Computed values

Q: What does PBE+D3 give for a neutral Ga vacancy (site 2 of 2) in InGa2AlSe6 (R3) (30-atom cell) (remark: doubtful)?
A: The electronic DOS in a window of about ±0.4 eV centered on the Fermi energy is 0.411 states/eV per atom.

Q: What does HSE03 give for TiVP4O14 (P1)?
A: The largest atomic spin magnetic moment is 0.814 Bohr magnetons.

Q: What does DFT (PBE) give for a neutral S vacancy in a sheet of MoS2 (36-atom cell)?
A: The geometric thickness (center to center of the outermost atoms) is 3.205 Å, the average nearest-neighbor outward relaxation at the defect site is -0.005 Å and the largest atomic shift in the host crystal is 0.080 Å.

Task: estimate the LAK result for the (110) surface of zinc-blende CdTe (F-43m) (7.0 Å film) (remark: doubtful: it includes the strain energy of another functional's geometry).
Answer: surface energy σ 0.31 J/m²

Q: What does r2SCAN meta-GGA give for Ir4Cd(10-11) surface (R-3m) (9.5 Å film)?
A: The E_vac − E_F is 4.84 eV.

Task: estimate the DFT-LDA result for Ti4VN5(001) surface (Immm) (14.8 Å film) (remark: doubtful: it includes the strain energy of another functional's geometry).
Answer: surface energy σ 3.23 J/m²

Q: What does HSEsol give for a (110) thin film of ZnS (about 10 Å thick)?
A: The EA is 3.22 eV.

Task: estimate the DFT (PBE) result for Sn substituting for Mg (site 2 of 7) in BaMg14Ga (Amm2) (1.79% Sn).
Answer: electronic DOS in a window of about ±0.4 eV centered on the Fermi energy 0.476 states/eV per atom

Q: What does DFT (PBEsol) give for ordered Hf0.875Zr0.125N (P-6m2)?
A: The electronic DOS in a window of about ±0.4 eV centered on the Fermi energy is 0.239 states/eV per atom.

Task: estimate the DFT (PBEsol) result for Na3Ba2SrP3 (Amm2).
Answer: average distance from Ba to its 11 nearest neighbors 3.451 Å

Q: What does DFT (PBEsol) give for AlTaO4(100) surface (C2/m) (11.6 Å film)?
A: The surface energy σ is 1.54 J/m².

Q: What does r2SCAN meta-GGA give for a neutral As vacancy (next to 1 Al and 3 Ga) in GaAlNAs (P3m1) (32-atom cell) (remark: doubtful)?
A: The electronic DOS in a window of about ±0.4 eV centered on the Fermi energy is 0.203 states/eV per atom.

Task: estimate the PET-OMat-S (machine-learned potential) result for In2GaPAs2 (Imm2).
Answer: volume 26.5 Å3/atom

Q: What does r2SCAN+rVV10 give for TaVMo8Ge3Si3 (C2)?
A: The electronic DOS in a window of about ±0.4 eV centered on the Fermi energy is 0.609 states/eV per atom.

Q: What does vdW-DF-cx give for TaNbAsP(010) surface (Imm2) (6.9 Å film) (remark: doubtful: it includes the strain energy of another functional's geometry)?
A: The surface energy σ is 2.82 J/m².

Task: estimate the PET-MAD-S 1.6 (machine-learned potential) result for HgIn2S4 (Fd-3m).
Answer: volume 23.3 Å3/atom
In the lab, it shows a volume of 22.57 Å³/atom (diffraction).